First-principles data

Crystal, Symmetry, Theory, Mean atomic volume [Å^3/atom], measured
Cs2BaW2O8, R-3m, DFT-r2SCAN, 20.0, -
As4Ga2MgSi, "I-42m, #121", DFT-r2SCAN, 23.1, -
Fe2MnV, "F-43m, #216", DFT-r2SCAN, 12.3, -
GaKO7V2, "P21, #4", r2SCAN+U, 17.7, -
NiO3Pd, "C2/m, #12", r2SCAN+U, 11.2, -
AgO8Ta3, "Ibam, #72", DFT-HSE06, 11.1, -
NiTe2Ti, "P-3m1, #164", DFT-r2SCAN, 20.7, -
antifluorite Li2Te, -, r2SCAN+rVV10, 22.7, volume = 22.93 Å³/atom (diffraction)
As2Cu, "P21/c, #14", DFT-HSE06, 19.7, -
Sr6La2Al4O15, C2, DFT-HSE06, 15.3, -
CoKO2, "Pbca, #61", r2SCAN+U+rVV10, 14.7, CoKO2 (P4/nmm): volume = 14.36 Å³/atom (diffraction)
Be2Ni2Si4Y3, "Immm, #71", DFT-r2SCAN, 16.2, -
LiLuO4Si, "Pnma, #62", r2SCANh, 11.5, -
BeN3SiY, "Cc, #9", DFT-r2SCAN, 11.4, -
S3Se3V2W, "P63cm, #185", r2SCAN+rVV10, 19.1, -
GeOs2P2S, "Pm, #6", DFT-HSE06, 15.1, -
B2 SbY, -, r2SCAN+rVV10, 27.1, SbY (Fm-3m): volume = 29.28 Å³/atom (diffraction)
As2Fe2Mg, "P-4m2, #115", DFT-r2SCAN, 19.9, -
Au3BrCs2, "P-3m1, #164", rev-vdW-DF2, 35.7, -
LiBaMgGaS4, I-4, DFT-r2SCAN, 23.0, -
CaO2SrTe2Zn2, "P3m1, #156", DFT-r2SCAN, 22.4, -
GeSnTe2, "R3m, #160", HSEsol, 28.9, -
TmAsS, Pnma, DFT-r2SCAN, 19.9, -
AuO, P21/c, DFT-r2SCAN, 14.8, -